Q: What does DFT-PBEsol give for the (0 0 1) surface plane of B20 FeSi (11.1 Å film) (remark: doubtful)?
A: The work function is 4.56 eV.

Q: What does LAK give for bismuth-site tin in a sheet of Bi2MnTe4 (12.5% Sn) (remark: doubtful)?
A: The work function is 4.89 eV.

Task: estimate the DFT-PBE result for an isolated sheet of NbSTe [R3m] (1 layer) (remark: doubtful).
Answer: work function 5.00 eV

Q: What does DFT-PBE give for the (10-10) surface plane of Sn2CuAu [P-3m1] (3.7 Å film)?
A: The work function is 4.37 eV.

Task: estimate the revPBE result for a (111) thin film of CoSi2 (about 12 Å thick, with Ti for the outermost Si).
Answer: work function 2.86 eV

Task: estimate the PW91 result for the (100) surface of Ni3Fe [Pmmn] (4.0 Å film).
Answer: work function 4.85 eV

Task: estimate the WC result for the (100) surface of BaMgSi [P4/nmm] (6.9 Å film).
Answer: work function 3.13 eV

Task: estimate the AM05 result for the (0 0 1) surface plane of MnP-type PtGe [Pnma] (12.1 Å film).
Answer: work function 4.48 eV

Task: estimate the r²SCAN+D3(BJ) result for the (010) surface of Nb2As3P [Cm] (6.7 Å film) (remark: doubtful).
Answer: work function 4.60 eV

Task: estimate the DFT-PBEsol result for selenium-site bromine in a sheet of Sb2SeTe2 (under +0.75% of biaxial strain in its plane, 25% Br) (remark: doubtful).
Answer: work function 4.55 eV

Task: estimate the DFT (LDA) result for the (1 1 1) surface plane of fcc Co (12.2 Å film).
Answer: work function 5.36 eV
Experimentally, Co (fcc, Fm-3m) has a work function of 5 eV.

Task: estimate the DFT-PBE result for the (1 1 0) surface plane of CsCl-type FeCo (8.0 Å film).
Answer: work function 4.87 eV

Q: What does DFT-PBEsol give for the (1 1 0) surface plane of B2 AlNi [Pm-3m] (10.2 Å film)?
A: The work function is 4.98 eV.
As measured, it has a work function of 4.81 eV (CsCl structure (B2), (110) face, photoemission low-energy cutoff).

Task: estimate the DFT (LDA) result for the (0 0 1) surface plane of W2TaSi6 [Fmmm] (6.9 Å film).
Answer: work function 4.63 eV

Q: What does DFT-PBEsol give for the (10-10) surface plane of TiSe [P6_3/mmc] (11.6 Å film)?
A: The work function is 3.95 eV.

Task: estimate the DFT-r2SCAN result for the (10-10) surface plane of AgYMg [P-62m] (6.5 Å film).
Answer: work function 3.06 eV